First-principles data

HISS predicts that Sr2Hf(CN2)4 in Pmna has a band gap calculated with HISS of 4.58 eV and an offset of the lowest direct gap above the band gap calculated with HISS of 0.09 eV.
DFT (r2SCAN) predicts that BaZnO2 in I-42d has an enthalpy of formation of -2.17 eV atom⁻¹.
r2SCAN+rVV10 gives NaBa3Cl7 in P63 an enthalpy of formation of -2.81 eV atom⁻¹.
r2SCAN, Reuss's bound at 300 K predicts that IrSbS in Pca2_1 has a r2SCAN Reuss-averaged bulk modulus at 300 K of 148.3 GPa.
PBEsol, harmonic gives Li2Ni2CoO5 in C2/m a minimum PBEsol ω_opt at Γ (< 0 if imaginary) of 174 1/cm, a highest Γ-point phonon frequency without LO-TO splitting (PBEsol) of 549 1/cm, a lowest phonon frequency at cell-doubling q-points (PBEsol, negative if imaginary) of 84 1/cm, a PBEsol minimum phonon frequency ω_min (negative if imaginary, otherwise set to 0) of 0 1/cm, a maximum lattice vibrational frequency at the PBEsol level of 569 1/cm and a centroid of the PBEsol phonon density of states of 346 1/cm.
DFT (r2SCAN) predicts that Zn2GeSe2S2 in Fmm2 has a net magnetic moment μ of 0.00 μB per atom.
DFT-PBEsol predicts that TiNi3P2 in Pmn2_1 has a volume of 11.5 Å3/atom.
DFT (r2SCAN) predicts that MgNiSb in Pnma has an enthalpy of formation of -0.39 eV atom⁻¹.
DFT (r2SCAN) predicts that Y3BiO6 in Ia-3 has a volume of 15.5 Å3/atom.
DFT (r2SCAN) predicts that BaIn2Al2 in I4/mmm has a volume of 26.6 Å3/atom.
hybrid DFT (HSE06) gives Rb2Pd(CN)4 in P-1 a calculated E_gap of 5.67 eV.
DFT (r2SCAN) predicts that RbPb(CO3)F in P-6m2 has a net magnetic moment μ of 0.00 μB per atom.
DFT (r2SCAN) predicts that KLaS2 (potassium lanthanum sulfide) in R-3m has a mass density of 3.45 g cm⁻³, an energy relative to the most stable decomposition products of -127 meV per atom and a cohesive energy Ec of 4.87 eV atom⁻¹.
DFT (r2SCAN) predicts that NaZn2ScS4 in Pmn2_1 has an enthalpy of formation of -1.33 eV atom⁻¹.
DFT (r2SCAN) predicts that ilmenite sodium bismuthate has a mass density of 6.49 g cm⁻³, an energy relative to the most stable decomposition products of -20 meV per atom and a cohesive energy Ec of 3.65 eV atom⁻¹. As measured, NaBiO3 (R-3) has a density of 6.5 g/cm³ (given as relative density).
r2SCAN, from the Fermi surface gives Nb2CoGa8 in P4/mmm an average unscreened plasma frequency of 4.83 eV.
DFT (r2SCAN) gives KNi2In9 in P6/mmm a net magnetic moment μ of 0.00 μB per atom.
DFT (r2SCAN) gives CsLiSO3·2H2O in Cm a volume of 12.7 Å3/atom. Measurements on CsLiSO3·2H2O (Cm) find a volume of 12.84 Å³/atom (diffraction).
r2SCAN+rVV10 gives InOCl (indium oxychloride) in Pmmn a volume of 19.4 Å3/atom.
DFT (r2SCAN) predicts that CaNi2As2 in I4/mmm has a minimum plasma frequency over polarization directions of 4.35 eV, a solar absorptance αs (flat surface) of 46 %, a Q_LSP (−ε′/ε″) at 633 nm of 0.00, a reflectivity at 633 nm of 49 % and a daylight transmission through a film of thickness 10 nm of 33 %.
r2SCAN+rVV10 gives Na2SnSe3 in Cc a maximum electromechanical coupling coefficient k_t² of 4.3 %, a maximum longitudinal piezoelectric constant e33 of 0.31 C/m2, a maximum e31,f of 0.35 C/m2, a highest thin-film figure of merit for energy harvesting (e31,f²/ε) of 1.7 GPa, a hydrostatic piezoelectric coefficient dh of 13.5 pC/N and a maximum thickness-shear electromechanical coupling coefficient k² of 11.7 %.
DD-r2SCANH with spin-orbit coupling gives CsCuS in Cmcm a difference between the lowest direct and fundamental band gaps (E_dir − Eg) in DD-r2SCANH of 0.25 eV.
r2SCAN+rVV10 gives Li2ZnSe2 in P3m1 a volume of 18.7 Å3/atom.
PBEsol, with HSE06's band energies predicts that Mg2RuH6 in Fm-3m has a hole transport relaxation time τh of 2 fs, a μh (best axis, full matrix elements) of 0 cm²/(V s), a density of states effective mass m*d of holes from HSE06 bands of 24.89 mₑ, a weighted hole mobility μ(m*_DOS/me)^(3/2) of 30 cm²/(V s) and an acoustic scattering fraction of the p-type resistivity ρac/ρ (nearest 5%) of 5 %.